We ran r2SCAN on NaLi2YP2 in P-3m1 and found that its density is 2.947 g/cm^3, its average nearest-neighbor distance is 2.597 Å, its lattice parameter a is 4.181 Å, its cell parameter along the c axis is 6.985 Å and its average distance from the Y site to its 6 nearest neighbors is 2.929 Å.

When MAX-phase GaTa₂C (under biaxial strain of +2.4% in the (0001) plane) is calculated with r2SCAN, the density of states N(E) averaged over approximately EF ± 0.2 eV is 0.403 states/eV per atom, the E_strain is 14.98 meV atom⁻¹ and the mean biaxial stress (tension positive) is 6.645 GPa.

We ran PBEsol on TaAl₂LiO₆ in No. 58 and found that its volume is 9.8 Å³/atom.

When Pb2SSe in R-3m is calculated with HSE06, the calculated smallest valence-to-conduction band gap at the same k-point is 0.847 eV. Experiment gives PbS0.5Se0.5 (alloy, Fm-3m) a band gap of 0.33 eV (300 K).

We ran HISS on Ti₈CN in No. 225 and found that its speed of sound (longitudinal, polycrystalline) is 7.703 km s⁻¹, its vt (polycrystal) is 3.979 km s⁻¹ and its elastic Debye temperature θD is 544.3 K.

When In₂Ga₄PSb₅ in No. 156 (+2.4% biaxial strain in (11-20), no Poisson relaxation) is calculated with MACE-MPA-0 (machine-learned potential) (remark: without LO-TO splitting), the highest phonon wavenumber at q = 0 (without LO–TO splitting) is 310 cm-1.

When ZnHg₃SeTe₃ in No. 8 is calculated with Stillinger-Weber (force field) (remark: without LO-TO splitting), the highest phonon wavenumber at q = 0 (without LO–TO splitting) is 280 cm-1.

When Sn₂InAgBa in No. 44 is calculated with optB88-vdW, the volume is 29.2 Å³/atom.

We ran mBEEF on Zn₂CdSSe₂ in No. 119 and found that its formation energy from the elements is -0.74 eV per atom.

We ran EAM (force field) on W₅Ti₃ in No. 65 and found that its modulus of rigidity (Hill average) is 109.7 GPa, its aggregate Young's modulus Y (VRH) is 284.1 GPa, its Poisson's ratio (Hill) is 0.295, its speed of sound (longitudinal, polycrystalline) is 5.305 km s⁻¹, its vt (polycrystal) is 2.861 km s⁻¹ and its elastic Debye temperature θD is 373.8 K.

When CuBS₂ in No. 4 is calculated with SCAN0, the calculated bandgap is 2.66 eV. When CuBS2 (I-42d) is measured, the band gap is 3.61 eV (powder, UV-Vis diffuse reflectance).

When TiCu₂P₂ in No. 164 (using the Cu₂HfP₂ cell parameters) is calculated with PBEsol+DMFT, the maximum dynamically screened moment of a d shell in the paramagnetic state is 0.121 μ_B, the largest equal-time local magnetic moment of any d shell is 1.581 μ_B and the quasi-particle mass in units of the bare band mass is 1.154.